{"compound": "CuNb₃", "space_group": "Cmmm, no. 65", "method": "r2SCAN", "D(E) averaged from about 0.2 eV below to about 0.2 eV above E_F [states/eV per atom]": 0.762, "mean Fermi velocity ⟨v_F⟩ [10⁵ m/s]": 4.447, "shear modulus (VRH average) [GPa]": 48.30, "Young's modulus E in the Hill approximation [GPa]": 132.3, "polycrystalline Poisson's ratio ν (Hill average)": 0.370, "polycrystalline longitudinal sound velocity [km/s]": 5.208}
{"compound": "BAl₄PSb₄", "space_group": "R3m, no. 160", "method": "optB88-vdW", "D(E) averaged from about 0.2 eV below to about 0.2 eV above E_F [states/eV per atom]": 0.029}
{"compound": "Ga5PSb4", "space_group": "R3m", "method": "PBEsol", "D(E) averaged from about 0.2 eV below to about 0.2 eV above E_F [states/eV per atom]": 0.040, "shear modulus (VRH average) [GPa]": 32.39, "Young's modulus E in the Hill approximation [GPa]": 81.40, "single-crystal elastic constant C11 [GPa]": 102.2, "single-crystal elastic constant C12 [GPa]": 34.91, "single-crystal elastic constant C13 [GPa]": 28.32}
{"compound": "AlCuCaBa", "space_group": "R3m, no. 160", "method": "SOGGA11", "D(E) averaged from about 0.2 eV below to about 0.2 eV above E_F [states/eV per atom]": 0.907, "mean Fermi velocity ⟨v_F⟩ [10⁵ m/s]": 2.669}
{"compound": "TaNb5N3", "space_group": "Cm", "method": "r2SCAN", "D(E) averaged from about 0.2 eV below to about 0.2 eV above E_F [states/eV per atom]": 0.367}
{"compound": "Cu₄Hg", "space_group": "I4/m, no. 87", "system": "uniaxially strained by -1% along [110]", "method": "r2SCAN", "D(E) averaged from about 0.2 eV below to about 0.2 eV above E_F [states/eV per atom]": 0.273, "E(ε) − E(0) [meV atom⁻¹]": 0.300, "tension-positive uniaxial stress [GPa]": -0.525}
{"compound": "NiBaBr₆", "space_group": "R-3m, no. 166", "method": "LDA (VWN)", "D(E) averaged from about 0.2 eV below to about 0.2 eV above E_F [states/eV per atom]": 0.415}
{"compound": "Au3InSb2", "space_group": "I4/mmm", "method": "PBEsol", "D(E) averaged from about 0.2 eV below to about 0.2 eV above E_F [states/eV per atom]": 0.425}
{"compound": "GeNb2SiSb2", "space_group": "P-4m2", "method": "mBEEF", "D(E) averaged from about 0.2 eV below to about 0.2 eV above E_F [states/eV per atom]": 0.163}
{"compound": "AuMoTi", "space_group": "P4/nmm, no. 129", "method": "HSE06", "D(E) averaged from about 0.2 eV below to about 0.2 eV above E_F [states/eV per atom]": 0.369}
{"compound": "ZnNb₆Ta", "space_group": "Pm-3, no. 200", "method": "HSE06", "D(E) averaged from about 0.2 eV below to about 0.2 eV above E_F [states/eV per atom]": 0.845}
{"compound": "BaAuSiGe2", "space_group": "I4mm", "method": "PBEsol", "D(E) averaged from about 0.2 eV below to about 0.2 eV above E_F [states/eV per atom]": 0.242, "intraband plasma frequency ω_p (isotropic average) [eV]": 4.962, "Drude plasma frequency for light polarized in the basal plane [eV]": 5.799, "free-carrier plasma energy in the c direction [eV]": 2.570, "bulk resistivity × MFP, directional mean [10⁻¹⁶ Ω m²]": 18.71, "in-plane ρλ product [10⁻¹⁶ Ω m²]": 14.00}
{"compound": "ZnNiY₂Si₂", "space_group": "Pmm2, no. 25", "system": "under 2.5 GPa pressure", "method": "HSEsol", "D(E) averaged from about 0.2 eV below to about 0.2 eV above E_F [states/eV per atom]": 0.411}
{"compound": "WTi₂", "space_group": "I4/mmm, no. 139", "method": "PBEsol", "D(E) averaged from about 0.2 eV below to about 0.2 eV above E_F [states/eV per atom]": 1.692, "mean Fermi velocity ⟨v_F⟩ [10⁵ m/s]": 2.691, "shear modulus (VRH average) [GPa]": 42.17, "Young's modulus E in the Hill approximation [GPa]": 115.8, "single-crystal elastic constant C11 [GPa]": 246.4, "single-crystal elastic constant C12 [GPa]": 117.7}
{"compound": "AlB2-type CrB2", "space_group": "P6/mmm", "system": "+2.25% shear strain between [1-100] and [11-20]", "method": "LAK", "D(E) averaged from about 0.2 eV below to about 0.2 eV above E_F [states/eV per atom]": 0.304, "mean Fermi velocity ⟨v_F⟩ [10⁵ m/s]": 4.305, "spin polarization around the Fermi energy [%]": 55.54, "highest spin magnetic moment among all atomic sites [μ_B]": 2.317, "E(ε) − E(0) [meV atom⁻¹]": 3.446, "τ [GPa]": 6.041, "experiment": "unstrained CrB2 (hexagonal C32 (AlB2-type), P6/mmm): ordered moment = 0.5 μB (single crystal, for Cr, neutron scattering)"}
{"compound": "NiFe₂Hf₃", "space_group": "P4/mmm, no. 123", "method": "HSE06", "D(E) averaged from about 0.2 eV below to about 0.2 eV above E_F [states/eV per atom]": 0.526, "shear modulus (VRH average) [GPa]": 89.07, "Young's modulus E in the Hill approximation [GPa]": 227.3, "single-crystal elastic constant C11 [GPa]": 309.4, "single-crystal elastic constant C12 [GPa]": 78.94, "single-crystal elastic constant C13 [GPa]": 118.2}
{"compound": "GaTi₂Ge₃", "space_group": "Amm2, no. 38", "system": "(001) biaxial strain, ε = +2.4%", "method": "r2SCAN+SOC", "D(E) averaged from about 0.2 eV below to about 0.2 eV above E_F [states/eV per atom]": 0.331, "E(ε) − E(0) [meV atom⁻¹]": 15.96, "direction-averaged in-plane stress σ_ip (positive for tension) [GPa]": 6.372}
{"compound": "Zr2Ir3Al2", "space_group": "R-3m", "method": "mBEEF", "D(E) averaged from about 0.2 eV below to about 0.2 eV above E_F [states/eV per atom]": 0.245}
{"compound": "PtCuF₆", "space_group": "R-3, no. 148", "system": "uniaxial ε_[0001] = +2%, ε_⊥ = 0", "method": "MS1", "D(E) averaged from about 0.2 eV below to about 0.2 eV above E_F [states/eV per atom]": 0.608, "spin polarization around the Fermi energy [%]": -100, "highest spin magnetic moment among all atomic sites [μ_B]": 0.809}
{"compound": "Co₂Mo", "space_group": "Fd-3m, no. 227", "method": "r2SCAN", "D(E) averaged from about 0.2 eV below to about 0.2 eV above E_F [states/eV per atom]": 0.948, "spin polarization around the Fermi energy [%]": -28.52, "highest spin magnetic moment among all atomic sites [μ_B]": 1.929}
{"compound": "ordered Ta₀.₅Nb₂.₅Ir", "space_group": "I4/mmm, no. 139", "method": "LDA", "D(E) averaged from about 0.2 eV below to about 0.2 eV above E_F [states/eV per atom]": 0.838}
{"compound": "AlTi₃C", "space_group": "Pm-3m, no. 221", "system": "(001) biaxial strain, ε = -1.2%", "method": "r2SCAN", "D(E) averaged from about 0.2 eV below to about 0.2 eV above E_F [states/eV per atom]": 0.559, "E(ε) − E(0) [meV atom⁻¹]": 5.112, "direction-averaged in-plane stress σ_ip (positive for tension) [GPa]": -4.832}
{"compound": "ReV₇", "space_group": "I4/mmm, no. 139", "method": "PBEsol", "D(E) averaged from about 0.2 eV below to about 0.2 eV above E_F [states/eV per atom]": 1.350, "shear modulus (VRH average) [GPa]": 48.65, "Young's modulus E in the Hill approximation [GPa]": 136.0, "single-crystal elastic constant C11 [GPa]": 283.3, "single-crystal elastic constant C12 [GPa]": 220.2, "single-crystal elastic constant C13 [GPa]": 163.8}
{"compound": "CuAu-I-type NiMn", "method": "r2SCAN", "D(E) averaged from about 0.2 eV below to about 0.2 eV above E_F [states/eV per atom]": 0.521, "mean Fermi velocity ⟨v_F⟩ [10⁵ m/s]": 4.465, "spin polarization around the Fermi energy [%]": -39.52, "highest spin magnetic moment among all atomic sites [μ_B]": 3.862}
{"compound": "AuLuGe", "space_group": "P6₃mc, no. 186", "system": "uniaxially strained by +1% along [1-100]", "method": "PBEsol", "D(E) averaged from about 0.2 eV below to about 0.2 eV above E_F [states/eV per atom]": 0.196, "intraband plasma frequency ω_p (isotropic average) [eV]": 1.718, "bulk resistivity × MFP, directional mean [10⁻¹⁶ Ω m²]": 79.72, "E(ε) − E(0) [meV atom⁻¹]": 0.658, "tension-positive uniaxial stress [GPa]": 1.107}
{"compound": "PdRuHf₂", "space_group": "Fm-3m, no. 225", "method": "HSE06", "D(E) averaged from about 0.2 eV below to about 0.2 eV above E_F [states/eV per atom]": 0.495, "mean Fermi velocity ⟨v_F⟩ [10⁵ m/s]": 5.851, "shear modulus (VRH average) [GPa]": 47.87, "Young's modulus E in the Hill approximation [GPa]": 132.0, "single-crystal elastic constant C11 [GPa]": 218.8, "single-crystal elastic constant C12 [GPa]": 162.7}
{"compound": "MoPt2-type Ni₂V", "method": "vdW-DF-C09", "D(E) averaged from about 0.2 eV below to about 0.2 eV above E_F [states/eV per atom]": 0.839, "mean Fermi velocity ⟨v_F⟩ [10⁵ m/s]": 3.541}
{"compound": "Cu₃SbS₄", "space_group": "P-43m, no. 215", "method": "SCAN", "D(E) averaged from about 0.2 eV below to about 0.2 eV above E_F [states/eV per atom]": 0.242}
{"compound": "Sc2PN", "space_group": "P4/mmm", "method": "PBEsol", "D(E) averaged from about 0.2 eV below to about 0.2 eV above E_F [states/eV per atom]": 0.080}
{"compound": "InY₃N", "space_group": "Pm-3m, no. 221", "method": "r2SCAN", "D(E) averaged from about 0.2 eV below to about 0.2 eV above E_F [states/eV per atom]": 0.396, "intraband plasma frequency ω_p (isotropic average) [eV]": 3.150, "bulk resistivity × MFP, directional mean [10⁻¹⁶ Ω m²]": 22.83}
{"compound": "fcc iridium", "system": "uniaxially strained by +0.8% along [110]", "method": "PBEsol", "D(E) averaged from about 0.2 eV below to about 0.2 eV above E_F [states/eV per atom]": 0.905, "mean Fermi velocity ⟨v_F⟩ [10⁵ m/s]": 7.950, "intraband plasma frequency ω_p (isotropic average) [eV]": 10.70, "bulk resistivity × MFP, directional mean [10⁻¹⁶ Ω m²]": 3.687, "E(ε) − E(0) [meV atom⁻¹]": 1.727, "tension-positive uniaxial stress [GPa]": 4.838, "experiment": "Ir (Fm-3m): product of resistivity and mean free path = 3.8 10⁻¹⁶ Ω m² (film, 295 K, by Fuchs' model, Fuchs-Sondheimer fit of resistivity against thickness)"}
{"compound": "tantalum monoxide (TaO)", "space_group": "R-3m, no. 166", "method": "AM05", "D(E) averaged from about 0.2 eV below to about 0.2 eV above E_F [states/eV per atom]": 0.424, "mean Fermi velocity ⟨v_F⟩ [10⁵ m/s]": 7.854}